Computed values

1. Co$_3$Au$_3$Sn$_2$ (Pm, monoclinic), -2% axial strain in the [010] direction: DFT (PBEsol) average volume per atom 15.6 Å3/atom
2. BiSb$_3$As$_4$Se$_4$ (Cm, monoclinic): PET-MAD-S 1.6+D3(BJ) (machine-learned potential) average volume per atom 26.4 Å3/atom
3. ZrTaCoNi$_3$ (R3m, rhombohedral): EAM (force field) average volume per atom 13.1 Å3/atom
4. Ni$_2$Cu$_4$Al$_9$ (P$\bar{3}$m1, trigonal), at 5 GPa: PET-OMat-S (machine-learned potential) average volume per atom 13.9 Å3/atom
5. Ti3MoCo4 (R-3m): r2SCAN meta-GGA average volume per atom 13.4 Å3/atom
6. Ga$_2$Se$_3$ (gallium(III) selenide) (P6$_1$, hexagonal), (10$\bar{1}$0)-plane biaxial strain: +1%: DFT (PBEsol) average volume per atom 25.0 Å3/atom [measured: unstrained Ga2Se3 (Cc): volume 24.56 Å³/atom (diffraction)]
7. Ba$_2$CoPtN (P4/mmm, tetragonal): r2SCAN meta-GGA (remark: not the ground state; doubtful) average volume per atom 22.6 Å3/atom
8. 18R-tin diselenide (R$\bar{3}$m, rhombohedral), at 2 GPa: r2SCAN+D3(BJ) average volume per atom 24.8 Å3/atom [measured: SnSe2 (P-3m1) at ambient pressure: volume 25.74 Å³/atom (diffraction)]